When monoclinic C6H4Br2O2Se (No. 7) is calculated with DD-r2SCANH, the theoretical band-gap energy is 5.33 eV. We ran DD-r2SCANH on K2O8IBr (I-4m2) and found that its theoretical band-gap energy is 6.99 eV. We ran HSE06 on trigonal Al2Ga2As3Sb (No. 156) and found that its theoretical band-gap energy is 0.61 eV. When rhombohedral SnCdPb2S4 (No. 166) is calculated with TM, the theoretical band-gap energy is 0.41 eV. We ran HSE06 on orthorhombic Ti2BaO5 (No. 62) (-0.8% uniaxial strain along [010]) and found that its theoretical band-gap energy is 4.49 eV. When unstrained Ti2BaO5 (C2) is measured, the band gap is 3.4 eV (single crystal, optical absorption edge). When rhombohedral CClN (No. 160) is calculated with HSE06+D3, the theoretical band-gap energy is 7.43 eV. We ran PBEsol on monoclinic Ni2Pt3Fe4 (No. 12) (on the lattice of Fe4Pt3Pd2) and found that its theoretical band-gap energy is 0.00 eV. We ran PBEsol on PtPd2Al (Fmmm) (+2% uniaxial strain along [100], other dimensions held) and found that its theoretical band-gap energy is 0.00 eV. We ran PBEsol on monoclinic Sn2Cu3NiCo2 (No. 6) (+1% uniaxial strain along [001], other dimensions held) and found that its theoretical band-gap energy is 0.00 eV. We ran LDA+SOC on TiSe2 (P63mc) and found that its theoretical band-gap energy is 0.00 eV. Measurements on TiSe2 (1T, normal state (1x1x1), P-3m1) find a band gap of 0.07 eV (300 K, earlier equilibrium experiments). When monoclinic SnIr (No. 14) is calculated with HSE12s, the theoretical band-gap energy is 0.00 eV. When cubic ReSTe (No. 216) (+1% biaxial strain in the (111) plane) is calculated with HSE06, the theoretical band-gap energy is 0.43 eV. When trigonal Ga5In3Se5S3 (No. 156) (at 0.5 GPa) is calculated with rev-vdW-DF2, the theoretical band-gap energy is 0.57 eV. We ran PBEsol on rhombohedral Fe3Cd2Ge (No. 166) and found that its theoretical band-gap energy is 0.00 eV. When WSn4S8Se2 (P3m1) is calculated with HSE06, the theoretical band-gap energy is 0.00 eV. We ran HSE06 on cubic Ga6Ba4O12S (No. 217) and found that its theoretical band-gap energy is 3.48 eV.